Simulation summary

Na₂In₂SiS₆ (Cc), on the r2SCAN structure by G0W0 from PBE -> computed least direct gap 3.88 eV [expt.: band gap 3.27 eV (monoclinic)]
orthorhombic YFO by HSE06 -> computed least direct gap 3.65 eV [expt.: band gap 2.58 eV]
TBCCO-2212 (I4/mmm) by HSEsol -> formation energy -1.60 eV per atom
rocksalt silver monobromide, on the r2SCAN structure by r²SCAN with independent particles and HSE06's gap, at long wavelengths -> refractive index 2.24, birefringence 0.000 [expt.: refractive index 2.253 (at 589.3 nm)]
tetragonal TlS (I4/mcm) by r²SCAN+rVV10 -> volume 25.8 Å³ per atom [expt.: volume 25.76 Å³/atom (diffraction)]
GaF3 (R-3c) by HSEsol -> computed band gap 7.76 eV [expt.: band gap 9.8 eV]
cadmium monoantimonide (Pbca) by BEEF-vdW -> elastic constant C33 58.1 GPa, elastic constant C44 12.4 GPa, elastic constant C66 17.4 GPa
barium magnesium tetrafluoride (Cmc2₁) by PBE -> static dielectric constant 12.7 [expt.: BaMgF4 (Cmc21): static permittivity 10 (film)]
wolframite-type magnesium wolframate (P2/c) by PBE -> static dielectric constant 14.7 [expt.: static permittivity 18 (298 K, eps11 component, 5-500 kHz)]
La₂ZrS₅ (lanthanum zirconium sulfide) (Pnma) by revPBE+D3 -> formation energy -2.17 eV per atom
monoclinic cadmium metasilicate by BEEF-vdW -> lattice constant a 7.090 Å, lattice constant b 7.368 Å, lattice constant c 15.376 Å, cell angle β 95.07 degrees [expt.: a = 6.946, b = 7.256, c = 15.07 Å (on the paper's own axes)]
rocksalt baria by PET-MAD, harmonic, on a structure that the potential relaxed and DFT didn't -> TO phonon at Γ 121 cm⁻¹ [expt.: zone-centre TO phonon 146 cm⁻¹]